First-principles data

Formula & Symmetry & Method & Volume [Å^3/atom] & measured \\
\hline
LiYFeH6 & F-43m & r2SCAN & 8.1 & - \\
NaTlS2 & I4/mcm & r2SCAN & 23.3 & - \\
Cs3CuPdS4 & No. 63 & r2SCAN & 31.8 & - \\
LuIn2 & No. 191 & r2SCAN & 24.1 & - \\
SbSI & C2/m & optB86b-vdW & 32.2 & SbSI (Pnma): volume = 29.73 Å³/atom (diffraction) \\
orthorhombic MgSiN2 & Pna21 & r2SCAN & 10.6 & - \\
CaHf2Se4 & No. 10 & r2SCAN+rVV10 & 23.9 & - \\
Mg2CdAs2 & No. 164 & r2SCAN+rVV10 & 21.8 & - \\
Li8NS & Pm-3m & r2SCAN & 14.9 & - \\
MoPo2Te2 & No. 187 & r2SCAN+rVV10 & 29.6 & - \\
SbSBr & No. 62 & HSE06+D3 & 25.2 & volume = 26.01 Å³/atom (diffraction) \\
Ti2NiH2 & No. 139 & r2SCAN & 9.6 & - \\
NaBi(CO3)2 & No. 15 & HSE06 & 13.0 & - \\
FeRh2Zn & No. 225 & r2SCAN & 13.2 & - \\
AuCdSn & No. 216 & r2SCAN & 23.4 & - \\
MoO2(SeO3) & No. 11 & r2SCAN+rVV10 & 14.1 & - \\